Computed values

NaAlSe2 (I-42d) / B1WC / average volume per atom 25.6 A^3/atom; vs experiment: NaAlSe2 (C2/c): volume = 24.88 Å³/atom (diffraction)
NiN2S2 (C2/m), V_Ni (q = 0), 35-site supercell, all Δμ = 0 relative to the elemental phases / r²SCAN+rVV10 / formation energy 3.02 eV
Sr3Mg2 (P4/mbm), Ca_Sr (4-fold site), substituted fraction x = 1/18 / HSE / substitutional energy 0.03 eV
Ta8Sn (I4/mmm) / HSE (remark: doubtful: it includes the strain energy of another functional's geometry) / E_f -0.05 eV/atom
Ru6CoAg (P4/mmm), Pd_Co, substituted fraction x = 1/4 / PET-OMat-S (machine-learned potential) / substitutional energy 0.38 eV
ScAuGa (P31m), Ni_Au (next to 6 Ga and 3 Sc), substituted fraction x = 1/9 / DFT-LDA / near-Fermi-level density of states (DOS, window half-width ≈ 0.4 eV) 0.376 states/eV per atom
Ru3Rh2CoAl6 (C2/m), Ag substituting for Ru (site 1 of 2), 1 in 6 / DFT-LDA / near-Fermi-level density of states (DOS, window half-width ≈ 0.4 eV) 0.281 states/eV per atom
Sc4C3 (I-43d) / DFT-LDA / calculated max. energy gap near EF 0.275 eV / calculated energy gap between occupied and unoccupied states 0.275 eV